compound & symmetry & case & experimental value & theory & remark & result \\
\hline
HfTi3O8 & P-4m2, No. 115 & Nb replacing Ti (Nb_{Ti}) (site 2 of 2), 16.7% Nb doping & - & PBE & - & theoretical largest Eg near the Fermi energy 2.249 eV; theoretical highest occupied to lowest unoccupied eigenvalue gap 0.000 eV \\
Cu2ZrP2 (0001) surface & P-3m1, No. 164 & 6.1-Å-thick slab & - & PBEsol & - & N(E) within ~0.2 eV of EF 0.197 states/eV per atom \\
GeSi3 (11-20) surface & R3m, No. 160 & film thickness: 7.8 Å, termination: H & - & r²SCAN & - & conduction band minimum below the vacuum level 3.38 eV \\
Sc3AlN4 & I4/mmm & Ti substituting for Sc (site 2 of 2), 1 in 12 & - & PBE & - & substitution energy E_sub 0.44 eV \\
TaNbO5 (010) surface & Cm, No. 8 & 5.8-Å-thick slab & - & PBE & doubtful: it includes the strain energy of another functional's geometry & E_surf 0.59 J m⁻² \\
CdZnCl2Br2 & Cm, No. 8 & isolated sheet, 1-layer & - & PBE+D3(BJ) & - & cleavage energy 0.20 J m⁻² \\
BiInSe2Te & R3m, No. 160 & isolated sheet, 2L & - & HSE06 & doubtful & E_vac − E_VBM 5.71 eV \\
hcp Y & P63/mmc & (11-20) surface, 9.0 Å film & - & PBEsol & - & E_surf 1.12 J m⁻² \\
ZrSe3 & P21/m & sheet, 2 layers & - & r2SCAN+rVV10 & - & conduction band minimum below the vacuum level 5.36 eV \\
Ir4SiGe3 & R3, No. 146 & neutral Ir-on-Ge antisite defect (Ir_{Ge}), 32-atom cell, chemical potentials of the pure elements & - & r²SCAN & - & defect formation energy 1.24 eV \\
MnP & Pnma & - & band gap 0 eV (a metal, no gap) & PBEsol & - & theoretical bandgap 0.00 eV \\
TiMoSe4 & P-6m2, No. 187 & - & - & LDA & - & N(E) within ~0.4 eV of EF 0.282 states/eV per atom \\
rock-salt TiN (110) surface & Fm-3m, No. 225 & 7.4-Å-thick slab & TiN (Fm-3m): work function 4.5 eV & PBE & - & work function Φ 3.05 eV \\
Ru3RhAl4 & Im-3m & neutral Al-on-Rh antisite, 32-atom cell & - & r²SCAN & doubtful & N(E) within ~0.4 eV of EF 0.591 states/eV per atom \\
InGaZnO4 & R3m & (11-20) surface, 6.6 Å film & - & SevenNet-0 (machine-learned potential) & - & E_surf 0.89 J m⁻² \\
HgCdSTe (11-20) surface & P3m1, No. 156 & 6.6-Å-thick slab & - & HSE06 & - & conduction band minimum below the vacuum level 3.94 eV \\
HgZnTe2 (11-20) surface & P3m1, No. 156 & 4.5-Å-thick slab & - & PBE & - & E_surf 0.09 J m⁻² \\
InGaTe2 (11-20) surface & R-3m, No. 166 & 8.5-Å-thick slab & - & PBEsol & - & work function Φ 4.62 eV \\
Fe3Co2Ni (100) surface & Cmmm, No. 65 & 7.8-Å-thick slab & - & EAM (force field) & - & E_surf 1.69 J m⁻² \\
MoReS2Te2 & Imm2 & As substituting for S (next to 2 Mo and 1 Re), 1 in 8 & - & PBE & doubtful: it includes the strain energy of another functional's geometry & substitution energy E_sub 1.32 eV \\
Ca2WMoO8 & C2, No. 5 & N replacing O (N_{O}) (site 1 of 4), 6.25% N doping & - & WC & - & theoretical largest Eg near the Fermi energy 2.052 eV; theoretical highest occupied to lowest unoccupied eigenvalue gap 0.592 eV \\
Y3Ag3PbSi2 & P-6, No. 174 & - & - & r²SCAN & doubtful: the average over energy may be far from the value at the Fermi level itself, and can even change the other way & N(E) within ~0.4 eV of EF 0.182 states/eV per atom \\
HfZrSi2 (100) surface & P21/m, No. 11 & 15.9-Å-thick slab & - & r²SCAN & - & N(E) within ~0.2 eV of EF 0.409 states/eV per atom \\
YSc2In2N5 & I4mm & - & - & PBEsol & - & GH 114.9 GPa; isotropic Young's modulus in the Voigt–Reuss–Hill (VRH) scheme 285.1 GPa; second-order elastic constant C11 354.1 GPa; second-order elastic constant C12 77.00 GPa \\